compound; symmetry; system; experiment; method; remark; result
B19 TiPd; Pmma; -; -; PET-OMat-S (machine-learned potential); -; lowest optical phonon at the zone centre (negative if imaginary) 87.60 cm⁻¹
monoclinic Y4AsP2Se; P2/m, No. 10; -; -; PET-OMat-S (machine-learned potential); -; "shear modulus (Hill average) 53.10 GPa; Young's modulus (Hill average) 130.3 GPa; Poisson's ratio (Hill average) 0.227; longitudinal speed of sound in a polycrystal 5.460 km/s; transverse speed of sound in a polycrystal 3.247 km/s; elastic Debye temperature 373.4 K"
CsVTe3; C2221; -; -; DFT (LDA); -; formation energy -0.63 eV/atom
trigonal PdNi2InSb; P3m1, No. 156; 7.5 GPa; -; DFT-PBEsol; without LO-TO splitting; highest zone-center phonon frequency 299 cm-1
tetragonal FeMn3Al2; P4/mmm, No. 123; -; -; DFT-r2SCAN; -; volume 13.4 Å³/atom
TlTaF6; Fm-3m; -; -; SevenNet-l3i5 (machine-learned potential); -; volume 26.3 Å³/atom
rhombohedral Cs2AgBr; R3m, No. 160; -; -; DFT-r2SCAN; -; hole mass (harmonic mean over directions) 2.181 m_e
rhombohedral BiAlO3; -; -; -; PET-OMAD-S (machine-learned potential); -; volume 11.0 Å³/atom
half-Heusler TaIrGe; -; -; -; rSCAN; -; volume 17.8 Å³/atom
trigonal Ga2AlAsSb2; P3m1, No. 156; uniaxial strain ε = +0.75% along [0001]; -; DFT-r2SCAN; -; "lattice constant a 4.237 Å; lattice constant c 10.48 Å; density 4.938 g/cm³; mean distance to the nearest neighbour 2.562 Å; shortest distance from Ga to its first shell of neighbours 2.465 Å; longest distance from Ga to its first shell of neighbours 2.671 Å"
tetragonal KO8; I4mm, No. 107; -; -; mBEEF; -; density of states within about 0.2 eV of the Fermi level 0.485 states/eV per atom
α′-Ga2S3; Cc, No. 9; -; a = 11.121, b = 6.409, c = 7.012 Å (powder, synchrotron X-ray diffraction, on the paper's own axes), density 3.7 g/cm³; DFT-r2SCAN; -; "lattice constant a 11.25 Å; lattice constant b 6.457 Å; lattice constant c 7.059 Å; density 3.562 g/cm³; β of the conventional cell 121.1 °; longest distance from Ga to its first shell of neighbours 2.334 Å"
cubic Ga3BN4; P-43m, No. 215; -; -; B3LYP; -; calculated band gap 4.13 eV
trigonal KYS2; P-3m1, No. 164; -; -; BEEF-vdW; -; formation energy -1.96 eV/atom
orthorhombic HfRuN2; Pmma, No. 51; -; -; mBEEF; -; calculated band gap 0.00 eV
monoclinic Zn4Se3Te; Cm, No. 8; -; -; rev-vdW-DF2; -; hole mass (harmonic mean over directions) 0.210 m_e
tetragonal YAg2GaS4; I-4, No. 82; -; -; DFT-r2SCAN; -; mean electron effective mass 0.31 m_e
rhombohedral Ba2Pt; R-3m, No. 166; -; -; AM05; -; density of states within about 0.4 eV of the Fermi level 0.636 states/eV per atom
rhombohedral ScInN2; R3m, No. 160; uniaxial strain ε = +0.75% along [0001]; -; DFT-r2SCAN; -; "energy relative to the unstrained cell 0.461 meV/atom; uniaxial stress, positive in tension 1.459 GPa"
Na2LiRhCl6; R3; -; -; r2SCAN+rVV10+SOC; -; volume 22.8 Å³/atom
orthorhombic MoCoRh5In; Pmmm, No. 47; -; -; DFT-PBEsol; -; "longitudinal speed of sound in a polycrystal 5.990 km/s; transverse speed of sound in a polycrystal 3.331 km/s; elastic Debye temperature 459.3 K"
tetragonal Ta4N3; I4/mmm, No. 139; -; -; DFT-r2SCAN; -; "density 15.45 g/cm³; mean distance to the nearest neighbour 2.166 Å; lattice constant a 4.381 Å; lattice constant c 8.577 Å; mean distance from the Ta site to its first shell of neighbours 2.195 Å"
powellite (CaMoO4); -; +0.5% equibiaxial strain in (110); unstrained CaMoO4 (I41/a): volume 12.98 Å³/atom (diffraction); DFT-PBEsol; -; volume 12.8 Å³/atom
3R-MoSe2; -; -; MoSe2 (P63/mmc): thermal conductivity 30 W/(m K) (in the basal plane, 295 K, frequency-domain magneto-optical Kerr effect); rVV10; -; "lowest optical phonon at the zone centre (negative if imaginary) 157.9 cm⁻¹; mean lattice thermal conductivity at 300 K 26.16 W/(m K); lattice thermal conductivity across the c axis at 300 K 37.64 W/(m K); mean lattice thermal conductivity at 300 K with a single isotope of each element 28.37 W/(m K)"